(0001)-oriented MnFe$_3$ surface (P6$_3$/mmc, no. 194), 5.8 Å thick; r²SCAN; calculated band gap: 0.00 eV
La8SiGe7 (Cm); HSE03; calculated band gap: 0.00 eV
(0 1 0)-oriented ordered Sc$_{0.8}$Ga$_{0.2}$N surface (Immm, no. 71), 6.7 Å thick; r²SCAN; calculated band gap: 0.99 eV
(1 0 0)-oriented Pd$_8$AuSn$_2$ surface (C2/m, no. 12), 13.3 Å thick; HSE; calculated band gap: 0.00 eV
Mo3W5Cr (Imm2); HSE; calculated band gap: 0.00 eV
Mg$_3$RhCu$_2$In$_3$, (10$\bar{1}$0) surface slab, ~13 Å thick, indexed on the ordered crystal's axes, outermost In replaced by Hg; HSE; calculated band gap: 0.00 eV
(10$\bar{1}$0)-oriented Mg$_3$Y$_3$Zn$_2$Al surface (P$\bar{6}$2m, no. 189), 6.6 Å thick; HISS; calculated band gap: 0.00 eV
GeHfO3 (R3m), (11-20) surface, 11.5 Å film; r2SCAN+D3(BJ); calculated band gap: 3.26 eV
CrPt$_3$ (P6$_3$/mmc, no. 194); HSE; calculated band gap: 0.00 eV
Zn3BN3 (P4/mmm); HSE; calculated band gap: 0.00 eV
ordered Sc$_{0.6}$Ga$_{0.4}$N, (001) surface slab, ~8 Å slab cut parallel to {110} of the cubic parent structure, with P occupying the outermost N sites; HISS+SOC; calculated band gap: 0.00 eV
(11$\bar{2}$0)-oriented AuIn$_2$Sn$_2$Sb surface (R$\bar{3}$m, no. 166), 10.8 Å thick; HSEsol; calculated band gap: 0.00 eV
(10$\bar{1}$0)-oriented Y$_3$RhIn$_2$Al$_3$ surface (P$\bar{6}$2m, no. 189), 18.5 Å thick; HSE12; calculated band gap: 0.00 eV
(11$\bar{2}$0)-oriented ScInAl surface (P$\bar{6}$m2, no. 187), 13.9 Å thick; HSE; calculated band gap: 0.00 eV
Ca2AgInSe4 (I-42m); r²SCAN; calculated band gap: 1.69 eV
MgTl2SiTe2Se2 (C2); HSEsol; calculated band gap: 1.11 eV
AgCl (R3m, no. 160); HISS; calculated band gap: 3.34 eV; vs lab value: AgCl (Fm-3m): band gap = 3.25 eV
(1 1 0)-oriented FeCo$_2$Pt surface (P4mm, no. 99), 7.4 Å thick; HSEsol; calculated band gap: 0.00 eV
(10$\bar{1}$0)-oriented NiAgCu$_4$ surface (P$\bar{3}$m1, no. 164), 9.0 Å thick; HSE; calculated band gap: 0.00 eV
(0 1 0)-oriented K$_2$PbSeTe surface (P2$_1$/m, no. 11), 6.8 Å thick; r²SCAN; calculated band gap: 2.18 eV
NbCuAl (I4mm, no. 107); HISS; calculated band gap: 0.00 eV
(0 0 1)-oriented NbAu$_2$ surface (I4/mmm, no. 139), 12.1 Å thick; HSE; calculated band gap: 0.00 eV
BiSb$_3$S$_2$Se$_2$Te$_2$ (Pm, no. 6); TASK; calculated band gap: 0.65 eV
Ba2BiSbO6 (C2/m); r2SCAN+D4; calculated band gap: 2.33 eV
VNi3 (P63/mmc), (0001) surface, 8.2 Å film; HISS; calculated band gap: 0.00 eV
In$_2$Al$_6$As$_6$BiSb (Cm, no. 8); PBEsol+D3 (remark: doubtful: the gap is so narrow that the bands may be crossed or inverted); calculated band gap: 0.12 eV
HfZrCSi, (110) surface slab, ~12 Å thick, indexed on the ordered crystal's axes, outermost Si replaced by Al; HSE; calculated band gap: 0.00 eV
Tl$_2$TiO$_3$ (Pnma, no. 62); HSE (remark: doubtful: the cells may differ in a second way, such as a distortion that only some of them made, so their differences needn't come from the stated change); calculated band gap: 2.21 eV
(1 0 0)-oriented CsGaSe$_2$ surface (C2/c, no. 15), 10.5 Å thick; HSE; calculated band gap: 3.02 eV
TaCo4Ga3 (I4/mmm); HISS; calculated band gap: 0.00 eV
(0 0 1)-oriented Mg$_2$YGa$_4$ surface (C2/c, no. 15), 14.4 Å thick; HSE; calculated band gap: 0.00 eV
(1 1 0)-oriented TaRh$_2$Al surface (P4/mmm, no. 123), 8.1 Å thick; HSE03; calculated band gap: 0.00 eV